{"compound": "cubic RhGe (rhodium germanide)", "space_group": "Pm-3m", "method": "r²SCAN", "mean atomic volume [Å³/atom]": 14.2, "observed": "RhGe (Pnma): volume 15.01 Å³/atom (diffraction)"}
{"compound": "hexagonal HfBeGe (hafnium beryllium germanide)", "space_group": "P63/mmc", "method": "r²SCAN", "mean atomic volume [Å³/atom]": 14.6}
{"compound": "rhombohedral MgTiMo(PO4)3", "space_group": "R3c", "method": "r²SCAN+U+rVV10", "mean atomic volume [Å³/atom]": 12.4}
{"compound": "tetragonal Mg4CdO5 (magnesium cadmium oxide)", "space_group": "I4/m", "method": "r²SCAN", "mean atomic volume [Å³/atom]": 10.2}
{"compound": "rhombohedral CaNd2Pt2 intermetallic", "space_group": "R-3", "method": "r²SCAN", "mean atomic volume [Å³/atom]": 26.0}
{"compound": "NaSnOF3", "space_group": "P21/c", "method": "HSE06", "mean atomic volume [Å³/atom]": 13.9}
{"compound": "orthorhombic CaV3Sb4 (calcium vanadium antimonide)", "space_group": "Fmmm", "method": "r²SCAN", "mean atomic volume [Å³/atom]": 21.6}
{"compound": "cubic Ta7C8 (tantalum carbide)", "space_group": "Fm-3m", "system": "spin polarisation off", "method": "r²SCAN", "mean atomic volume [Å³/atom]": 11.7}
{"compound": "orthorhombic La3BN", "space_group": "Pnma", "method": "r²SCAN", "mean atomic volume [Å³/atom]": 23.0}
{"compound": "orthorhombic RuIr3O8 (ruthenium iridium oxide)", "space_group": "Immm", "method": "r²SCAN", "mean atomic volume [Å³/atom]": 10.6}
{"compound": "ThZr5C5N", "space_group": "P21/m", "method": "r²SCAN", "mean atomic volume [Å³/atom]": 13.9}
{"compound": "tetragonal BiF5 (bismuth fluoride)", "space_group": "I4/m", "method": "r²SCAN+rVV10", "mean atomic volume [Å³/atom]": 14.1, "observed": "volume 15.26 Å³/atom (diffraction)"}
{"compound": "hexagonal Li4Tm3Sb2 (lithium thulium antimonide)", "space_group": "P-62m", "method": "r²SCAN", "mean atomic volume [Å³/atom]": 25.9}
{"compound": "orthorhombic Mn2Fe3Ga3 intermetallic", "space_group": "Pmmm", "method": "r²SCAN", "mean atomic volume [Å³/atom]": 12.9}
{"compound": "Ca2SnS4", "space_group": "Cmmm", "method": "r²SCAN+rVV10", "mean atomic volume [Å³/atom]": 24.9}
{"compound": "tetragonal HfPt5Ge (hafnium platinum germanide)", "space_group": "P4/mmm", "method": "r²SCAN", "mean atomic volume [Å³/atom]": 16.3}
{"compound": "tetragonal TlGdW2O8 (thallium gadolinium tungsten oxide)", "space_group": "I-4", "method": "r²SCAN", "mean atomic volume [Å³/atom]": 14.6}
{"compound": "tetragonal IrAl2 intermetallic", "space_group": "I4/mmm", "method": "r²SCAN", "mean atomic volume [Å³/atom]": 14.2}
{"compound": "orthorhombic Al5O6(AsO4)", "space_group": "Pmn21", "method": "r²SCAN", "mean atomic volume [Å³/atom]": 11.6}
{"compound": "orthorhombic MoO2 (molybdenum oxide)", "space_group": "Pbcn", "method": "r²SCAN+U", "mean atomic volume [Å³/atom]": 11.5, "observed": "MoO2 (P21/c): volume 10.96 Å³/atom (diffraction)"}
{"compound": "In14CrGe6S28", "space_group": "P-1", "method": "r²SCANh", "mean atomic volume [Å³/atom]": 22.9}
{"compound": "CaYNiGa3", "space_group": "Cm", "method": "r²SCAN", "mean atomic volume [Å³/atom]": 19.4}
{"compound": "hexagonal HfCoGa intermetallic", "space_group": "P-62m", "method": "r²SCAN", "mean atomic volume [Å³/atom]": 15.1}
{"compound": "Li5Zn2GaN4", "space_group": "I-4", "method": "r²SCAN", "mean atomic volume [Å³/atom]": 9.4}
{"compound": "ZrTi4N5", "space_group": "R-3m", "method": "r²SCAN", "mean atomic volume [Å³/atom]": 10.0}
{"compound": "Rh2HfSn", "space_group": "I4/mmm", "method": "r²SCAN", "mean atomic volume [Å³/atom]": 16.8}
{"compound": "orthorhombic Ca2Ir2Al intermetallic", "space_group": "Immm", "method": "r²SCAN", "mean atomic volume [Å³/atom]": 20.4}
{"compound": "BaSm2ZnSe5", "space_group": "I4/mcm", "method": "r²SCAN+rVV10", "mean atomic volume [Å³/atom]": 25.6}
{"compound": "hexagonal KNi4Sc16Ge4Te16", "space_group": "P-6m2", "method": "r²SCAN+rVV10", "mean atomic volume [Å³/atom]": 26.4}
{"compound": "rhombohedral TiNb(PO4)3", "space_group": "R3c", "method": "HSE06", "mean atomic volume [Å³/atom]": 13.9}
{"compound": "rutile-type SiO2", "method": "r²SCAN0", "mean atomic volume [Å³/atom]": 7.6, "observed": "volume 7.77 Å³/atom (diffraction)"}
{"compound": "cubic Pd6PbTe (palladium lead telluride)", "space_group": "Fm-3m", "method": "r²SCAN", "mean atomic volume [Å³/atom]": 16.9}